Calculations on tin dioxide (P4_2/nmc, no. 137) (lattice parameters set to ZrO2 values) with PBE (remark: without LO-TO splitting) yield a highest-frequency Γ mode without LO–TO splitting of 673 cm-1. Experimentally, unstrained SnO2 (rutile, P42/mnm) has a highest zone-centre phonon of 776 cm⁻¹ (B2g Raman).
Calculations on Pt2O (P-3m1, no. 164) with RPBE (remark: doubtful) yield an average DOS within approximately ±0.2 eV of the Fermi level of 0.256 states/eV per atom.
With PBE, we obtain for Sr2CrVO6 (Fm-3m) a cell volume per atom of 11.5 A^3/atom.
With vdW-DF-cx, we obtain for LaFeSi (P4/nmm) (-4.5% uniaxial strain along [001]) a cell volume per atom of 18.8 A^3/atom.
Calculations on ordered Hf0.5Ti0.5O2 (P-4m2, no. 115) with GW (G₀W₀@PBE) yield a theoretical direct band gap of 3.999 eV.
Calculations on ordered Ta0.5Nb0.5Sb (Cm, no. 8) with PBEsol yield a cell volume per atom of 20.7 A^3/atom.
With PBEsol, we obtain for ScNiAs (F-43m) a mh* (harmonic average over directions) of 0.307 m_0, a polycrystalline shear modulus in the Voigt-Reuss-Hill approximation of 74.49 GPa, a Hill Young's modulus EH of 187.4 GPa, a single-crystal elastic constant C11 of 222.0 GPa and a single-crystal elastic constant C12 of 82.61 GPa.
Calculations on an atomically thin sheet of carbon (in-plane uniaxial ε = -1%, ⊥ shortest lattice translation) with non-SCC DFTB+LJ (tight binding) (remark: doubtful: the k-mesh, or the interpolation on it, may be too coarse; without LO-TO splitting) yield a highest-frequency Γ mode without LO–TO splitting of 1800 cm-1.
Calculations on Rb2InGaSe4 (I-42m, no. 121) with AM05 yield a B0 of 20 GPa.
With PBEsol, we obtain for α-LiH2N (I-4) (+1.5% shear strain between [001] and [110]) an E_strained − E_unstrained of 0.076 meV/atom and a τ_shear of 0.221 GPa.
With PET-MAD-S 1.6 (machine-learned potential), we obtain for calcium magnesium silicide (Pnma, no. 62) a cell volume per atom of 22.8 A^3/atom. When CaMgSi (Pnma) is measured, the volume is 22.68 Å³/atom (100 K, diffraction).
With PBEsol, we obtain for Ta3Zn (Pmm2, no. 25) a frequency of the lowest Γ-point optical mode (negative values denote imaginary frequencies) of -84.49 cm-1.
Calculations on cubic K2ReBr6 (Fm-3m) with r2SCAN (remark: not the ground state) yield a B0 of 15 GPa.
Calculations on an atomically thin sheet of aluminum nitride (-1.6% uniaxial strain along the shortest lattice vector) with PBEsol yield an electron affinity (EA) of 2.41 eV.
Calculations on yttrium nickel borocarbide (I4/mmm, no. 139) (pressurized to 9 GPa) with PET-OMat-S (machine-learned potential) yield a cell volume per atom of 10.4 A^3/atom.
Calculations on stannite CZTS (uniaxial strain ∥ [001]: +0.5%) with PBE yield a length of lattice vector a of 5.454 Å, a unit-cell edge length c of 11.01 Å, a density of 4.455 g/cm3, an average distance from each atom to its closest neighbor of 2.344 Å, a minimum distance from Zn to its nearest neighbors of 2.377 Å and a distance from zinc to the furthest atom in its first coordination sphere of 2.377 Å. Experiment gives unstrained Cu2ZnSnS4 (I-42m) a = 5.434, c = 10.856 Å (single crystal, single-crystal diffraction). Experiment gives unstrained Cu2ZnSnS4 (kesterite, I-42m) a density of 4.54 g/cm³ (powder, measured density, not X-ray, direct density measurement).
Calculations on MnAu2 (I4/mmm, no. 139) (+1.5% (001) biaxial strain) with AM05 yield an average DOS within approximately ±0.2 eV of the Fermi level of 0.334 states/eV per atom, a mean Fermi speed of 7.639 10⁵ m/s, a spin polarisation of the electronic states near the Fermi level of -5.97 %, a largest on-site spin moment of 3.760 Bohr magnetons, an E_strained − E_unstrained of 2.937 meV/atom and a mean biaxial stress (tension positive) of 2.185 GPa. Experiment gives unstrained MnAu2 (tetragonal, I4/mmm) an ordered moment of 3.04 μB (for Mn, 290 K).
Calculations on Ge2ZrHfO6 (Pmm2, no. 25) with PBE (remark: doubtful: it includes the strain energy of another functional's geometry) yield a formation energy per atom of -2.31 eV per atom.
Calculations on TiSSe (P-3m1) (on the lattice of HfSSe) with r2SCAN+D3(BJ) yield a polycrystalline shear modulus in the Voigt-Reuss-Hill approximation of 17.66 GPa, a Hill Young's modulus EH of 38.69 GPa, a single-crystal elastic constant C11 of 88.23 GPa, a single-crystal elastic constant C12 of 9.53 GPa, a single-crystal elastic constant C13 of -1.03 GPa and a single-crystal elastic constant C33 of 11.99 GPa.
Calculations on Sr3NiV2O9 (P-3m1, no. 164) with PBE+U yield a largest on-site spin moment of 1.780 Bohr magnetons.
With PBEsol, we obtain for Nb4VN5 (P-6m2, no. 187) a cell volume per atom of 10.2 A^3/atom.
Calculations on ordered Cd0.4Zn0.6O (R3m, no. 160) with MACE-MPA-0 (machine-learned potential) yield a formation energy per atom of -1.36 eV per atom.
Calculations on Ge3C (P3m1, no. 156) with LAK yield a formation energy per atom of 0.58 eV per atom.
Calculations on Ba2LiAlO4 (P4/mmm, no. 123) with PBEsol yield a density of 5.238 g/cm3, an average distance from each atom to its closest neighbor of 2.064 Å, a length of lattice vector a of 3.924 Å, a unit-cell edge length c of 7.670 Å and an Al-site bond length averaged over the 6 nearest neighbours of 1.998 Å.
With HSE06@PBE, we obtain for InGaS2 (P-3m1) (-0.75% biaxial strain in the (0001) plane) a theoretical direct band gap of 1.960 eV.
Calculations on PbIrPAs (P3m1, no. 156) (-1% (0001) biaxial strain) with PET-OMat-S (machine-learned potential) yield an E_strained − E_unstrained of 0.742 meV/atom and a mean biaxial stress (tension positive) of -0.481 GPa.
With GFN1-xTB (tight binding), we obtain for PbSi3C4 (Pmm2, no. 25) a cell volume per atom of 12.4 A^3/atom.
With PBEsol, we obtain for Co3NiSi8 (Cmmm, no. 65) (pressurized to 15 GPa) an average DOS within approximately ±0.4 eV of the Fermi level of 0.235 states/eV per atom.
Calculations on Li2TaNbO6 (Amm2, no. 38) (pressurized to 20 GPa) with SevenNet-0 (machine-learned potential) (remark: doubtful: it relaxed to a cell whose proportions differ from the given one's by over 8%) yield a cell volume per atom of 11.2 A^3/atom.
Calculations on a sheet of In2TeSe with HSE06@PBE yield a theoretical band gap Eg of 1.70 eV.
With rev-vdW-DF2, we obtain for AlBNAs (P3m1) a formation energy per atom of -0.03 eV per atom.
Calculations on matlockite-type BaFI (P4/nmm, no. 129) with PBEsol+D3 yield an electron effective mass of 0.44 m_0.